DFT results

crystal; space group; theory; bulk modulus K [GPa]; measured
Y-Re-Al compound Y2ReAl3; R-3m, No. 166; r2SCAN+rVV10; 113; -
Y4SnS2 (yttrium tin sulfide); Cmcm, No. 63; r2SCAN; 78; -
monoclinic Y2O3; C2/m; r2SCAN; 154; bulk modulus = 159 GPa (powder, pressure-volume equation of state)
CdIr2O6 (cadmium iridium oxide); P-31m, No. 162; r2SCAN; 127; -
Sr2Bi2Te5 (strontium bismuth telluride); P-3m1, No. 164; r2SCAN+rVV10; 32; -
SrZrGe2O7; C2; r2SCAN+rVV10; 116; -
V4InGaC2 (vanadium indium gallium carbide); P-6m2, No. 187; r2SCAN; 177; -
Zn4CdSe4S; I-4, No. 82; r2SCAN+rVV10; 67; -
Cs2HgPdBr6 (cesium mercury palladium bromide); I4/mmm, No. 139; r2SCAN+rVV10; 20; -
La4Ge5Si2; P2/m; r2SCAN; 73; -
ScZr2N3; P-3m1; r2SCAN; 245; -
NaTl-type LiZn; Fd-3m; r2SCAN; 48; -
CaH; P4/nmm; r2SCAN+rVV10; 29; -
UNb2O7 (uranium niobium oxide); Cmcm, No. 63; r2SCAN; 193; -
W17O47 (tungsten oxide); P2/m, No. 10; r2SCAN+U+rVV10; 175; -
Cu3BeSe4; I-42m; r2SCAN; 77; -
TaS5 (tantalum sulfide); P2_1/m, No. 11; r2SCAN; 24; -
Hf6CN2; P4_2/mnm, No. 136; r2SCAN; 198; -
IrSbSe4; C2/m, No. 12; r2SCAN; 28; -
Fe-Al compound Fe2Al3; I4/mmm, No. 139; r2SCAN; 124; -
Na2Zn2S3 (sodium zinc sulfide); P2_1/c, No. 14; r2SCAN; 42; -
orthorhombic perovskite calcium iridate; -; r2SCAN; 194; bulk modulus = 198 GPa (single crystal, single-crystal compression to 8 GPa)
Sc4InS6 (scandium indium sulfide); Cmcm, No. 63; r2SCAN+rVV10; 52; -
barium metasilicate; P2_1/c, No. 14; r2SCAN; 74; -